[Stillinger-Weber (force field)] cadmium selenide (space group R3m), [1-100] axis strained uniaxially by -1% (remark: without LO-TO splitting): highest-frequency Γ mode without LO–TO splitting = 261 cm-1
[SOGGA] Na2GeN2 (space group I4/mmm), biaxially strained by +0.75% in the (100) plane (remark: without LO-TO splitting): highest-frequency Γ mode without LO–TO splitting = 948 cm-1
[DFT (PBEsol)] MgCdZnO3 (space group P3m1), -1% biaxial strain in the (0001) plane (remark: without LO-TO splitting): highest-frequency Γ mode without LO–TO splitting = 600 cm-1
[DFT (r2SCAN)] Al4GeHfO10 (space group Amm2), external pressure of 5 GPa (remark: without LO-TO splitting): highest-frequency Γ mode without LO–TO splitting = 922 cm-1
[hybrid DFT (HSE06)] zinc selenide (space group Fm-3m), biaxially strained by +3% in the (001) plane (remark: without LO-TO splitting): highest-frequency Γ mode without LO–TO splitting = 111 cm-1; vs observed: unstrained ZnSe (zinc blende, F-43m): highest zone-centre phonon 205 cm⁻¹ (powder, 300 K, Raman scattering)
[DFT (PBEsol)] SrMgCuGa (space group R3m) (remark: without LO-TO splitting): highest-frequency Γ mode without LO–TO splitting = 242 cm-1
[DFT (r2SCAN)] chalcopyrite-ordered Ga2SbAs (remark: without LO-TO splitting): highest-frequency Γ mode without LO–TO splitting = 254 cm-1
[PET-MAD-S 1.6 (machine-learned potential)] Al4NAs2P (space group P3m1) (remark: without LO-TO splitting): highest-frequency Γ mode without LO–TO splitting = 726 cm-1
[PET-MAD-S 1.6 (machine-learned potential)] RbLiTeCl6 (space group P312) (remark: without LO-TO splitting): highest-frequency Γ mode without LO–TO splitting = 304 cm-1
[DFT (r2SCAN)] Sr2Cu2HgO2Se2 (space group I4/mmm) (remark: without LO-TO splitting): highest-frequency Γ mode without LO–TO splitting = 584 cm-1
[DFT-LDA] Sn3Ge5 (space group Pmm2) (remark: without LO-TO splitting): highest-frequency Γ mode without LO–TO splitting = 262 cm-1
[hybrid DFT (HSE06)] Li6YLuAs4 (space group C2/m), +3% equibiaxial strain in (100), other strain components zero (remark: without LO-TO splitting): highest-frequency Γ mode without LO–TO splitting = 431 cm-1
[DFT (PBEsol)] Au2Ge2BiSb (space group Pm), [001] axis strained uniaxially by -1% (remark: without LO-TO splitting): highest-frequency Γ mode without LO–TO splitting = 161 cm-1
[DFT-LDA] KAlGeO4 (space group I-4) (remark: without LO-TO splitting): highest-frequency Γ mode without LO–TO splitting = 882 cm-1
[MACE-MPA-0 (machine-learned potential)] Nb3Co2Cu (space group P-3m1), -2% uniaxial strain along [11-20] (remark: without LO-TO splitting): highest-frequency Γ mode without LO–TO splitting = 259 cm-1
[DFT (PBEsol)] Zr3Te (space group Pm-3m) (remark: without LO-TO splitting): highest-frequency Γ mode without LO–TO splitting = 204 cm-1
[CHGNet 0.3.0 (machine-learned potential)] VGa (space group Cmcm), biaxially strained by -0.75% in the (001) plane (remark: without LO-TO splitting): highest-frequency Γ mode without LO–TO splitting = 254 cm-1
[HISS] cubic magnesium peroxide (remark: without LO-TO splitting): highest-frequency Γ mode without LO–TO splitting = 1050 cm-1
[PET-MAD-S 1.6 (machine-learned potential)] Mg2ZnHg3Se3Te3 (space group Cm) (remark: without LO-TO splitting): highest-frequency Γ mode without LO–TO splitting = 249 cm-1
[CHGNet 0.3.0 (machine-learned potential)] Cr2Mn (space group Cmcm) (remark: without LO-TO splitting): highest-frequency Γ mode without LO–TO splitting = 218 cm-1
[PET-OMAD-S+D3(BJ) (machine-learned potential)] NaY2AgSe4 (space group P2/m) (remark: without LO-TO splitting): highest-frequency Γ mode without LO–TO splitting = 224 cm-1
[DFT (PBEsol)] BaPtGa3 (space group I4mm) (remark: without LO-TO splitting): highest-frequency Γ mode without LO–TO splitting = 185 cm-1
[hybrid DFT (HSE06)] NbV3Ni2 (space group Fmm2) (remark: without LO-TO splitting): highest-frequency Γ mode without LO–TO splitting = 375 cm-1
[hybrid DFT (HSE06)] CuNb2Sb3 (space group P-4m2) (remark: without LO-TO splitting): highest-frequency Γ mode without LO–TO splitting = 229 cm-1